Simulation summary

tetragonal BST50 (P4mm), biaxially strained by +0.8% in the (001) plane by r2SCAN -> energy relative to the unstrained cell 1.481 meV/atom, mean in-plane stress, positive in tension 2.580 GPa
orthorhombic Al3Rh5 (Cmmm) by v2-sregTM -> density of states within about 0.2 eV of the Fermi level 0.545 states/eV per atom
trigonal Ti2Sn2S3Te5 (P3m1) by PET-OMAD-S (machine-learned potential) (remark: doubtful: it includes the strain energy of another functional's geometry) -> formation energy -0.4 eV/atom
rhombohedral BiCd2AcO6 (R3), biaxially strained by -1.2% in the (0001) plane by PBEsol -> electron effective mass 0.25 m_e
Ti3WSe3Te5 (P3m1) by HSE06 (remark: doubtful: it includes the strain energy of another functional's geometry) -> formation energy -0.7 eV/atom
cinnabar-type mercury selenide (P3221), +1.2% [11-20]/[1-100] shear strain by rev-vdW-DF2 -> electron effective mass 1.21 m_e [experimental value: unstrained HgSe (zinc blende, F-43m): electron mass 0.03 m_e]
orthorhombic In2CuNaSe4 (Ama2) by SCAN (remark: doubtful: it includes the strain energy of another functional's geometry) -> energy relative to the I-42m order 49.69 meV/atom
orthorhombic Zn2MoTi2Zr (Cmmm) by HSE06 -> calculated band gap 0.0 eV
rhombohedral Hf3ZrSe8 (R-3m) by HSE06 (remark: doubtful: it includes the strain energy of another functional's geometry) -> formation energy -1.5 eV/atom
cubic PbSrGe2O6 (Fm-3m), uniaxial strain ε = +1.5% along [111] by HSE06 -> calculated smallest direct gap 1.736 eV, energy relative to the unstrained cell 2.669 meV/atom, uniaxial stress, positive in tension 5.428 GPa
monoclinic Be2Si2P3Sb (C2) by sX-LDA -> volume 18 Å³/atom
orthorhombic PtPd3V4 (Fmm2), cell parameters taken from Ti4Pd3Pt by AM05 -> magnetic moment 0.2 μB/atom
Y3Co7Ru2 (R-3m) by MACE-MPA-0 (machine-learned potential) -> elastic constant C44 33.92 GPa, Poisson's ratio (Hill average) 0.360, longitudinal speed of sound in a polycrystal 4.873 km/s, transverse speed of sound in a polycrystal 2.281 km/s, elastic Debye temperature 309.3 K
orthorhombic SnFeAgSe4 (Imma) by r2SCAN -> density of states within about 0.4 eV of the Fermi level 0.274 states/eV per atom, spin polarisation near the Fermi level -36.79 %, largest spin moment on one atom 1.185 μB
orthorhombic GaNbHf2 (Cmcm) by PBEsol (remark: without LO-TO splitting) -> highest zone-center phonon 201 cm-1
orthorhombic Ag2SbInSe4 (Ama2) by r2SCAN -> calculated smallest direct gap 0.480 eV
tetragonal NiPd4Ru4 (I4/mmm), uniaxially strained by +3% along [001], zero transverse strain by AM05 -> density of states within about 0.2 eV of the Fermi level 1.566 states/eV per atom
3R-niobium disulfide (R3m), 1 GPa by GFN1-xTB (tight binding) (remark: doubtful: it relaxed to a cell whose proportions differ from the given one's by over 8%) -> density of states within about 0.2 eV of the Fermi level 1.370 states/eV per atom, mean Fermi velocity 1.200 10⁵ m/s
tetragonal Al3Rh2Ru (P4/mmm) by AM05 (remark: doubtful: it includes the strain energy of another functional's geometry) -> formation energy -1.0 eV/atom
Mo2TiS6 (P-31m) by rev-vdW-DF2 -> formation energy -1.0 eV/atom
tetragonal Al2TeS (P4/mmm), cell parameters taken from Hg2TeS by PBEsol -> density of states within about 0.2 eV of the Fermi level 0.373 states/eV per atom, mean Fermi velocity 8.268 10⁵ m/s
orthorhombic AuAg3La2 (Pmm2) by SevenNet-0 (machine-learned potential) -> volume 25 Å³/atom
VMnIrNi (Pmmm) by r2SCAN (remark: doubtful) -> volume 13 Å³/atom
AlNb2C MAX phase (P63/mmc) by r2SCAN -> elastic constant C33 309.6 GPa, elastic constant C44 146.0 GPa, Poisson's ratio (Hill average) 0.233, longitudinal speed of sound in a polycrystal 7.286 km/s, transverse speed of sound in a polycrystal 4.299 km/s, elastic Debye temperature 580.8 K [experimental value: Poisson's ratio 0.21, longitudinal speed of sound 7.125 km/s (polycrystal, ultrasonic speeds of sound), transverse speed of sound 4.31 km/s (by ultrasonic pulse echo, on a polycrystal), Debye temperature 540 K (211 MAX phase, calorimetric)]
orthorhombic carbon dioxide (Pnma) by LDA -> volume 12 Å³/atom [experimental value: CO2 (Pa-3): volume 14.82 Å³/atom (150 K, diffraction)]
monoclinic vanadium(III) bromide (C2/m), opposite spins on successive (001) layers by r2SCAN+D3(BJ) -> magnetic moment 0.0 μB/atom
orthorhombic Al3Ru4Nb (Cmmm), biaxially strained by +1.6% in the (100) plane by r2SCAN -> lattice constant a 5.968 Å, lattice constant b 12.25 Å, lattice constant c 3.109 Å, density 8.447 g/cm³, mean distance to the nearest neighbour 2.630 Å, shortest distance from Nb to its first shell of neighbours 2.678 Å
monoclinic K2CaI4 (C2/m) by WC (remark: doubtful: it includes the strain energy of another functional's geometry) -> formation energy -1.7 eV/atom
tetragonal PdAu3 (I4/mmm) by PBEsol -> volume 16 Å³/atom
cubic Co5Ti (F-43m), biaxially strained by +0.75% in the (001) plane by PBEsol -> density 8.300 g/cm³, mean distance to the nearest neighbour 2.412 Å, shortest distance from Co to its first shell of neighbours 2.280 Å, longest distance from Co to its first shell of neighbours 2.813 Å, strain normal to the (001) plane -0.725 %
α-lead dioxide, uniaxial strain ε = -0.8% along [100] by HSE12 -> calculated smallest direct gap 0.460 eV
trigonal PbGe2Se2Te (P3m1) by MACE-MPA-0 (machine-learned potential) -> elastic constant C44 3.94 GPa, Poisson's ratio (Hill average) 0.369, longitudinal speed of sound in a polycrystal 2.571 km/s, transverse speed of sound in a polycrystal 1.171 km/s, elastic Debye temperature 130.8 K